Crystal, Space group, Case, experiment, Method, Result
Co2 Cu1, P-3m1, -, -, PBEsol, a 2.465 Å; unit-cell edge length c 6.108 Å; mass density 9.376 g/cc; average nearest-neighbor distance 2.412 Å; closest atom–atom distance 2.386 Å
Ca1 Ga1, Cmcm, "Sn_Ga defect, 25% Sn", -, PBEsol, a 4.449 Å; lattice constant b 11.19 Å; unit-cell edge length c 4.282 Å; mean distance between the dopant and its 2 nearest neighbours 2.747 Å; ΔV/V (per-atom volumes) 7.482 %
Mg2 Se3 Te3 Zn4, P3m1, -, -, PBEsol, a 4.201 Å; unit-cell edge length c 20.86 Å
hexagonal-diamond germanium, P63/mmc, -, "Ge (P63/mmc): a = 3.986, c = 6.577 Å (nanostructure, synchrotron X-ray diffraction); Ge (diamond, Fd-3m): density = 5.32 g/cm³ (298 K)", r2SCAN, a 3.996 Å; unit-cell edge length c 6.600 Å; mass density 5.284 g/cc; average nearest-neighbor distance 2.452 Å; shortest distance between non-H atoms 2.452 Å
As1 In3 N2, P63mc, -, -, PBE, a 3.772 Å; unit-cell edge length c 19.32 Å
orthorhombic cadmium diphosphide, -, -, "a = 9.9, b = 5.408, c = 5.171 Å (diffraction, on the paper's own axes)", r2SCAN, a 9.936 Å; lattice constant b 5.434 Å; unit-cell edge length c 5.198 Å
Ga1 In3 O6, R3, -, -, PBE, a 5.449 Å; unit-cell edge length c 14.43 Å
zinc-blende ZnSe, F-43m, "Al substituting for Zn, 1 in 16", -, PBEsol, a 5.675 Å; mean distance between the dopant and its 4 nearest neighbours 2.435 Å; ΔV/V (per-atom volumes) 1.923 %
Hf2 Pd1, I4/mmm, "Zr_Hf defect, 25% Zr", -, r2SCAN, a 3.283 Å; unit-cell edge length c 10.79 Å; mean distance between the dopant and its 14 nearest neighbours 3.144 Å; ΔV/V (per-atom volumes) 1.118 %
InGa3Se4, P3m1, -, -, PBE+D3(BJ), a 3.829 Å; unit-cell edge length c 16.20 Å
NbSSe, Pm, -, -, r²SCAN+D3(BJ), a 5.899 Å; lattice constant b 3.398 Å; unit-cell edge length c 6.541 Å
zinc telluride, -, -, a = 6.08 Å (zincblende (B3)), LDA, a 6.005 Å
Hf1 O4 Sn1, Cmmm, under -0.75% of biaxial strain in the (001) plane ({001} on the underlying tetragonal axes), -, PBEsol, a 6.723 Å; lattice constant b 6.774 Å; unit-cell edge length c 3.211 Å
T2-MgAl2C2, -, -, "a = 3.377, c = 5.807 Å (single crystal, single-crystal X-ray diffraction)", PBEsol, a 3.375 Å; unit-cell edge length c 5.774 Å
Hf1 Se2 Te2 Ti1, P2/m, -, -, PBE+D3(BJ), a 6.295 Å; lattice constant b 3.661 Å; unit-cell edge length c 6.394 Å; mass density 7.210 g/cc; average nearest-neighbor distance 2.655 Å; interaxial angle β in the conventional cell 91.64 degrees
Co1 Ga8 Lu2, P4/mmm, -, "a = 4.178, c = 10.87 Å (Ho2CoGa8 type)", PBE, a 4.201 Å; unit-cell edge length c 10.98 Å
B2 MnPd, -, -, a = 3.15 Å (diffraction), PBEsol, a 3.051 Å
Cd1 Te2 Zn1, P-4m2, -, -, r2SCAN, a 4.465 Å; unit-cell edge length c 6.389 Å
SiC, P-6m2, "Ga substituting for Si (site 1 of 2), 1 in 18", -, rev-vdW-DF2, a 3.113 Å; unit-cell edge length c 6.600 Å; mean distance between the dopant and its 3 nearest neighbours 1.891 Å; ΔV/V (per-atom volumes) 0.346 %
WMoS3Te, P3m1, "Sb substituting for Te, 1 in 4", -, PBE+D3(BJ), a 3.212 Å; unit-cell edge length c 12.51 Å; mean distance between the dopant and its 3 nearest neighbours 2.806 Å; ΔV/V (per-atom volumes) -0.832 %
lanthanum monotelluride, -, "thin film exposing the (001) face, about 10 Å thick", -, PBE, a 4.585 Å; average nearest-neighbor distance 3.150 Å; vertical height h between the lowest and highest atoms 6.858 Å
platinum digermanide, -, "thin film exposing the (010) face, about 12 Å thick", -, PBEsol, a 2.920 Å; lattice constant b 5.780 Å; average nearest-neighbor distance 2.476 Å; vertical height h between the lowest and highest atoms 10.68 Å
cubic Laves phase CaPd2, -, "Cd_Pd defect, 1 in 16", -, PBE, a 7.785 Å; mean distance between the dopant and its 6 nearest neighbours 2.746 Å; ΔV/V (per-atom volumes) 1.731 %
Nb1 O3 Pb1, Pm-3m, "Al_Pb defect, 1 in 8", -, r2SCAN, a 4.051 Å; mean distance between the dopant and its 12 nearest neighbours 2.906 Å; ΔV/V (per-atom volumes) -0.481 %